Simulation summary

KBaZn₄As₄ (potassium barium zinc arsenide) [#123]; r2SCAN+rVV10; bulk modulus: 43 GPa
Ca2SnO4 [Pbam], (111) surface; r2SCAN+rVV10; surface energy σ: 1.31 J/m^2
ThScSn [I4/mmm]; PBEsol, harmonic; PBEsol frequency of the lowest zone-center optical mode (imaginary given as negative): 59 cm^-1; PBEsol wavenumber of the highest mode at q = 0 with no LO-TO correction: 235 cm^-1; lowest cell-doubling zone-boundary phonon frequency from PBEsol (imaginary frequencies given as negative): -33 cm^-1; most negative phonon frequency (PBEsol, 0 if no imaginary modes): -33 cm^-1; ω_max (PBEsol phonons): 239 cm^-1
BaCaSi (barium calcium silicide) [#62]; an independent-particle absorption spectrum (r2SCAN, shifted to HSE06's gap); photon energy at which the absorption coefficient reaches 1 μm⁻¹: 0.61 eV; zero-frequency birefringence at the independent-particle level: 0.142; difference in optical absorption threshold between polarizations: 0.44 eV; index of refraction n(λ → ∞) at the independent-particle level: 3.75; ε_∞ (IPA): 14.04; theoretical maximum solar cell efficiency for a film 50 nm thick: 11.4 %
HgSbAs [#156]; optB86b-vdW; D_calc: 8.30 g/cm³; signed distance to the hull of all other phases (positive above): 55 meV per atom; DOS(E_F): 0.28 per eV per atom
Gd₃AlO (gadolinium aluminum oxide) [#221]; r2SCAN+rVV10; total magnetic moment per atom: 0.00 μ_B/atom
TlIn₅Se₇ (thallium indium selenide) [#11]; r2SCAN+rVV10; atomic volume: 26.1 Å³ per atom; vs observed: volume = 25.80 Å³/atom (diffraction)
GaSn₂Bi intermetallic [#160], (112̄0) slab; r2SCAN+rVV10; work function φ: 4.34 eV
Ba₄HfO₆ (barium hafnium oxide) [#167]; DFT-r2SCAN; D_calc: 6.80 g/cm³; signed distance to the hull of all other phases (positive above): 58 meV per atom; crystal binding energy relative to isolated atoms: 5.99 eV/atom
MgHg₂CdS₄ (magnesium mercury cadmium sulfide) [#121]; r2SCAN's bands fitted to HSE06's (with spin-orbit coupling); E_g of the adopted band structure in HSE06 with spin-orbit interaction: 1.74 eV
Tm₆Ni₂Ga intermetallic [#71]; DFT-r2SCAN (remark: 4f moments left out); total magnetic moment per atom: 0.00 μ_B/atom
Na₃MoO₄ (sodium molybdenum oxide) [#31]; r2SCAN+U; bulk modulus: 42 GPa
Nb₄NiBi₂ intermetallic [#140], (110) slab, without spin polarization; DFT-r2SCAN; work function φ: 4.50 eV
MgSiAsP [I212121]; Boltzmann equation in r2SCAN; relative coherence contribution to the lattice thermal conductivity at room temperature (BTE, r2SCAN): 0.62 %; max/min LTC anisotropy at room temperature (DFT-r2SCAN + BTE): 1.16; lattice thermal conductivity along the least conductive direction at room temperature (BTE, r2SCAN): 16.39 W/(m·K); average phonon linewidth-to-frequency ratio at room temperature from the Boltzmann transport equation with r2SCAN: 0.59 %; average κ_L at room temperature (BTE, r2SCAN): 17.63 W/(m·K)
T2-MgAl₂C₂, temperature: 300, grain: 20, mass of: Mg, mass: 6.0; Boltzmann equation in r2SCAN, with Mg's mass set to 6; Tr(κ_ph)/3 at room temperature from the phonon Boltzmann equation at the r2SCAN level, with one atomic species assigned a different mass: 22.09 W/(m·K); maximum directional κ_L at room temperature from the r2SCAN phonon Boltzmann transport equation with one element's mass modified: 24.70 W/(m·K); lattice thermal conductivity along the least conductive direction at room temperature (BTE, r2SCAN, one element's atomic mass modified): 16.86 W/(m·K); lattice thermal conductivity anisotropy κ_max/κ_min at room temperature with one element's mass changed (BTE, r2SCAN): 1.46; mean phonon thermal conductivity of the isotopically pure crystal at room temperature from the Boltzmann transport equation in r2SCAN, with the mass of one element altered: 22.22 W/(m·K); mean phonon Γ/ω at room temperature (r2SCAN BTE, atomic mass of one species altered): 1.30 %
Mn₂Pd₅Zn intermetallic [#65]; DFT-r2SCAN; total magnetic moment per atom: 1.14 μ_B/atom